Computed values

| compound | space group | system | theory | remark | result | observed |
|---|---|---|---|---|---|---|
| Cd2Mn3SSe4 | R3m | - | r2SCAN | not the ground state | largest single-site spin moment (m_max) 4.535 Bohr magnetons | - |
| cupric sulfate | I4̄, no. 82 | on the lattice of AgSO4 | PBEsol+SOC | - | largest single-site spin moment (m_max) 0.615 Bohr magnetons; magnitude of the largest atomic orbital magnetic moment 0.131 Bohr magnetons | unstrained CuSO4 (Pnma): ordered moment = 1 μB (for Cu, roughly, by neutron diffraction) |
| RuSeF | P3m1 | - | HSE06 | - | largest single-site spin moment (m_max) 0.906 Bohr magnetons | - |
| AlFeO₄ | P2₁/c, no. 14 | - | HSE06 | not the ground state | largest single-site spin moment (m_max) 2.530 Bohr magnetons | - |
| AlCoMn₂ | F4̄3m, no. 216 | -0.5% uniaxial strain along [001] | PBEsol | doubtful | largest single-site spin moment (m_max) 2.393 Bohr magnetons; total energy per atom referenced to zero strain 0.171 meV atom⁻¹; uniaxial stress σ (positive in tension) -0.993 GPa | - |
| AlMn₂LaMg | F222, no. 22 | - | HSE12s | doubtful: this method may have relaxed the cell to another structure than the given one | largest single-site spin moment (m_max) 4.705 Bohr magnetons | - |
| AlCrS₃ | Cmc2₁, no. 36 | - | optPBE-vdW | - | largest single-site spin moment (m_max) 2.896 Bohr magnetons | - |
| VMgO₃ | Cmcm, no. 63 | -3% uniaxial strain along [001], other dimensions held | PBEsol | - | largest single-site spin moment (m_max) 0.747 Bohr magnetons; total energy per atom referenced to zero strain 9.289 meV atom⁻¹; uniaxial stress σ (positive in tension) -7.283 GPa | - |
| NiC2N2S2 | C2/m | - | mBJ | - | largest single-site spin moment (m_max) 1.644 Bohr magnetons | ordered moment = 1.75 μB (for Ni, 1.5 K, neutron powder diffraction) |
| Bi₂CeLi₃ | P3̄m1, no. 164 | -1.5% biaxial strain in the (10-10) plane | WC | - | largest single-site spin moment (m_max) 0.933 Bohr magnetons | - |
| Na3MnH6 | R-3 | -3.6% biaxial strain in the (11-20) plane, other dimensions held | PBEsol | - | largest single-site spin moment (m_max) 1.656 Bohr magnetons; total energy per atom referenced to zero strain 7.343 meV atom⁻¹; mean biaxial stress (tension positive) -3.356 GPa | - |
| WNiF₆ | R3̄, no. 148 | - | PBEsol | - | largest single-site spin moment (m_max) 1.365 Bohr magnetons | - |